Computed values

According to PET-OMat-S (machine-learned potential), KMgBiBr6 in P312 has a Voigt–Reuss–Hill shear modulus of 5.20 GPa, a Hill-averaged Young's modulus of 13.67 GPa, a C11 of 27.20 GPa, a C12 of 13.97 GPa, a C13 of 7.44 GPa and a C33 of 11.62 GPa.
According to N12, CsAgO2 in Pmmm has a CBM effective mass of 0.94 m_0.
At the r2SCAN+rVV10 level, ZrCuGe2 in P4/nmm shows a theoretical energy gap of 0.00 eV.
At the DFT-HSE06 level, WRuCu2 in I-4m2 (remark: without LO-TO splitting) shows a maximum zone-center phonon frequency (no LO-TO splitting) of 246 cm^-1.
At the DFT-HSE06 level, TaCr2 in Fd-3m (+2% uniaxial strain along [111], other dimensions held) shows a theoretical energy gap of 0.00 eV.
At the PET-MAD-S 1.6 (machine-learned potential) level, FrCs3Pt2H4 in Amm2 shows a volume of 27.0 Å³/atom.
According to DFT-r2SCAN, CaZrRhAl in F-43m has a direction-averaged hole mass mh (harmonic mean) of 0.588 m_0.
At the DFT (LDA) level, SnSe in I4/m shows a formation enthalpy of -0.30 eV atom⁻¹. Measurements on SnSe (Pnma) find a formation enthalpy of -88.7 kJ/mol (298.15 K).
According to DFT-PBEsol, LiZrRhGe in F-43m (remark: doubtful) has a CBM effective mass of 5.08 m_0.
According to rSCAN, AuCd2GaTe4 in I-42m has a theoretical energy gap of 0.38 eV.
At the PET-OMAD-S (machine-learned potential) level, CsIn4I5 in I4/m shows a formation enthalpy of -0.73 eV atom⁻¹.
According to RPA@r2SCAN, SrLiAs in P-6m2 has a formation enthalpy of -1.09 eV atom⁻¹.
According to r2SCAN+rVV10, VMo2CrO6 in R3 (at a pressure of 8 GPa) has a volume of 9.4 Å³/atom.
At the Stillinger-Weber (force field) level, Cd3Hg3Se2Te3S in Cm shows a bulk modulus of 48 GPa.
According to DFT-PBEsol, quaternary Heusler CrFeCoGa (remark: without LO-TO splitting) has a maximum zone-center phonon frequency (no LO-TO splitting) of 265 cm^-1.
At the DFT (LDA) level, β-GaSe in P63/mmc (uniaxially strained by -0.75% along [1-100]) shows a volume of 23.5 Å³/atom. In experiments on unstrained GaSe (P63/mmc), the volume is 24.13 Å³/atom (diffraction).
According to PET-OMat-S (machine-learned potential), MoW5Ru2C2N2 in C2 has a volume of 12.4 Å³/atom.
According to PBEsol+SOC, MnP in Cmcm has an electronic density of states near the Fermi level (within about 0.2 eV) of 0.762 states/eV per atom.
At the TPSS level, HgPbS2 in P-4m2 shows a volume of 31.6 Å³/atom.
According to SevenNet-0 (machine-learned potential), Ba2SrAl2AsP3 in Cm has a formation enthalpy of -1.00 eV atom⁻¹.
At the PET-OMat-S (machine-learned potential) level, Pt2IrZn in Cmmm shows a lowest zone-center optical phonon frequency (negative if imaginary) of 51.18 cm^-1.
At the DFT-HSE06 level, Ti4Ni4In2SbAs in I-4 shows a theoretical energy gap of 0.61 eV.
According to PET-OMat-S (machine-learned potential), SrAuIn2Ge in I4mm (uniaxially strained by +1% along [110]) has a lowest zone-center optical phonon frequency (negative if imaginary) of 48.37 cm^-1.
According to SevenNet-l3i5 (machine-learned potential), CsRbPdH4 in Pmmm has a Voigt–Reuss–Hill shear modulus of 7.14 GPa, a Hill-averaged Young's modulus of 18.32 GPa, a Poisson's ratio (Voigt–Reuss–Hill average) of 0.282, a polycrystalline longitudinal sound velocity of 2.694 km/s, a S-wave velocity of the polycrystalline material of 1.484 km/s and a θD from the mean sound velocity of 170.6 K.
According to DFT-PBEsol, InGa4Al3Sb8 in R3m has a bulk modulus of 51 GPa.
According to MACE-MPA-0 (machine-learned potential), CuAuCdGeS3Te in P1 (at a pressure of 2 GPa) has a volume of 23.0 Å³/atom.
At the DFT-r2SCAN level, GeC in Imm2 (remark: without LO-TO splitting) shows a maximum zone-center phonon frequency (no LO-TO splitting) of 914 cm^-1.
At the MACE-MPA-0 (machine-learned potential) level, SnP3 in Pmm2 (lattice parameters set to SnAs3 values) (remark: doubtful: it relaxed to a cell whose proportions differ from the given one's by over 8%) shows a lowest zone-center optical phonon frequency (negative if imaginary) of -348.2 cm^-1.
According to DFT-r2SCAN, Sc2Zr2FeRuCo2 in I4mm (remark: without LO-TO splitting) has a maximum zone-center phonon frequency (no LO-TO splitting) of 308 cm^-1.
At the PET-OMat-S (machine-learned potential) level, SmOsGe3 in I4mm shows a bulk modulus of 101 GPa.
According to DFT-HSE06, ZrAu3 in I4/mmm has a theoretical energy gap of 0.00 eV.
According to rigid-ion Morse (force field), Mg3Zn2O5 in R-3m (at a pressure of 2 GPa) has a volume of 9.2 Å³/atom.